PET-OMat-S (machine-learned potential) gives Ag1 As1 In2 Se2 [I-4m2, no. 119] a V/N of 29.2 Å³ per atom. DFT (PBEsol) gives Mn2NiGaN [P4/mmm] a V/N of 10.5 Å³ per atom. DFT (r2SCAN) predicts that Ge2 Ti2 W1 [P4/mbm, no. 127] has a V/N of 15.5 Å³ per atom. rVV10 gives CO₂ (carbon dioxide) [Fm-3m, no. 225] a V/N of 7.9 Å³ per atom. Experimentally, CO2 (Pa-3) has a volume of 14.82 Å³/atom (150 K, diffraction). DFT (r2SCAN) gives NbRu4Mo [C2/m] a V/N of 14.8 Å³ per atom. rVV10 gives ordered ZrS₀.₂Se₁.₈ [P3m1, no. 156] a V/N of 25.7 Å³ per atom. DFT (r2SCAN) predicts that Cu2 Ga2 La1 [P4/nmm, no. 129] has a V/N of 18.3 Å³ per atom. PET-OMAD-S (machine-learned potential) gives Mo₂GaC MAX phase [P6₃/mmc, no. 194] a V/N of 13.0 Å³ per atom. r2SCAN+D3(BJ) predicts that C11H15CuCl2N2O2 [P1] (at 2 GPa) has a V/N of 8.7 Å³ per atom. DFT (PBEsol) gives Al2 Pd5 U1 [I4/mmm, no. 139] (biaxial ε∥ = +1.5%, (110) plane) a V/N of 15.8 Å³ per atom. PET-OMAD-S (machine-learned potential) predicts that In4 Li3 Mg1 [P-4m2, no. 115] has a V/N of 20.9 Å³ per atom. DFT (PBEsol) gives Zn2SnSiP4 [I-4] a V/N of 20.4 Å³ per atom.